First-principles data

When tetragonal RbCs₂OCl (P4/mbm) is calculated with MACE-MPA-0+D3(BJ) (machine-learned potential), the volume per atom is 34.7 Å³/atom.

When orthorhombic PtGeS (Pca2₁) is calculated with SCAN, the volume per atom is 16.8 Å³/atom.

When TiS (P-6m2) is calculated with MACE-MPA-0 (machine-learned potential), the ΔEf is -1.44 eV/atom. Measurements on TiS (P63/mmc) find a formation enthalpy of -269.8 kJ/mol (thermochemical tables of Kubaschewski et al.).

We ran MACE-MPA-0 (machine-learned potential) on tetragonal Cs₂KRbS₂ (P-4m2) and found that its volume per atom is 42.3 Å³/atom.

When tetragonal Zn₄S₃Se (P-4m2) (at 16 gigapascals) is calculated with HSE, the volume per atom is 17.7 Å³/atom.

We ran optB86b-vdW on In2Ga3As4P (Cm) (remark: doubtful: it includes the strain energy of another functional's geometry) and found that its E_mix (ref. Ga₅As₄P and In₅As₄P, both Imm2) is 15.79 meV atom⁻¹.

When stannite Cu₂CdSnTe₄ (+0.8% uniaxial strain parallel to [001]) is calculated with GGA-PBEsol, the volume per atom is 29.5 Å³/atom.

We ran GGA-PBEsol on hexagonal RbBC (P6₃/mmc) (remark: without LO-TO splitting) and found that its highest phonon wavenumber at q = 0 (without LO–TO splitting) is 788 cm-1.

We ran HSE on trigonal Au₂Cd₃ (P-3m1) and found that its ΔEf is -0.21 eV/atom.

We ran rSCAN on full-Heusler Ba₂AuSb (remark: doubtful: it includes the strain energy of another functional's geometry) and found that its ΔEf is -1.07 eV/atom.

When La4O (Pm-3m) (-2.4% biaxial strain in the (110) plane, other dimensions held) is calculated with WC, the near-Fermi-level density of states (DOS, window half-width ≈ 0.2 eV) is 1.046 states/eV per atom.

When Ta2GeB (P63/mmc) is calculated with r²SCAN, the volume per atom is 14.7 Å³/atom.

When monoclinic InSe (C2/m) (biaxial ε∥ = +0.75%, (100) plane) is calculated with PET-MAD-S 1.6+D3(BJ) (machine-learned potential) (remark: doubtful: it relaxed to a cell whose proportions differ from the given one's by over 8%; without LO-TO splitting), the highest phonon wavenumber at q = 0 (without LO–TO splitting) is 228 cm-1. When unstrained InSe (γ (3R), R3m) is measured, the highest zone-centre phonon is 225 cm⁻¹ (single crystal, A1 nonpolar mode, Raman scattering).

We ran PET-MAD-S 1.6 (machine-learned potential) on AuAgCu2 (I4/mmm) and found that its B0 is 124 GPa.

When tetragonal In₂TeN (P4/mmm) is calculated with MS-B86bl, the volume per atom is 22.5 Å³/atom.

We ran GGA-PBEsol on tetragonal Sr₂CdO₂ClBr (I4mm) (remark: without LO-TO splitting) and found that its highest phonon wavenumber at q = 0 (without LO–TO splitting) is 569 cm-1.